Simulation summary

[r2SCAN meta-GGA] YbMn₂Sn₂ (space group I4/mmm), using the YbMn₂Ge₂ cell parameters (remark: 4f moments left out): mean density of states in a window of roughly ±0.2 eV centred on EF = 0.572 states/eV per atom, spin polarization P close to the Fermi level = -12.71 %, largest local magnetic moment (spin contribution) = 3.378 Bohr magnetons
[HSE06 hybrid DFT] CaNb₂O₆ (space group P4/mmm): V/N = 13 Å³ per atom [measured: CaNb2O6 (Pbcn): volume 12.41 Å³/atom (diffraction)]
[r2SCAN meta-GGA] Au₃In (space group Pmmn): mean density of states in a window of roughly ±0.2 eV centred on EF = 0.297 states/eV per atom
[GFN1-xTB (tight binding)] HfSi₅N₈ (space group I4̄) (remark: doubtful): hole eff. mass (directional harmonic avg.) = 3.468 m0
[r2SCAN meta-GGA] Ce₂CuAuO₂S₂ (space group P2₁/m): magnetization M = 0.2 μB per atom
[HSE06+D3(BJ)] TiW₂S₈ (space group P3̄m1), using the HfW₂S₈ cell parameters: theoretical electronic band gap = 0.8 eV
[r2SCAN+D3(BJ)] Zr₃S₂Se₂Te₂ (space group P3̄m1), under biaxial strain of +2% in the (0001) plane, other dimensions fixed: energy difference ΔE with respect to the unstrained lattice = 7.224 meV atom⁻¹, mean in-plane stress (negative in compression) = 2.305 GPa
[DFT (PBEsol)] ordered ZnSi₀.₇₅Ge₀.₂₅O₃ (space group P1̄), at 10 GPa: theoretical minimum direct band gap = 3.606 eV
[DFT (PBEsol)] HgSn₄S₂Te₃ (space group I4/mmm): heat of formation = -0.3 eV atom⁻¹
[HSE06 hybrid DFT] rock-salt YN, (110) biaxial strain, ε = +0.8%: frequency of the lowest Γ-point optical mode (negative values denote imaginary frequencies) = 187.4 cm^-1
[HSE06 hybrid DFT] Sn3PtS7Te (space group R3m): conduction-band effective mass = 0.49 m0
[PET-OMAD-S (machine-learned potential)] Sc4InSnC2 (space group P-6m2): frequency of the lowest Γ-point optical mode (negative values denote imaginary frequencies) = 53.56 cm^-1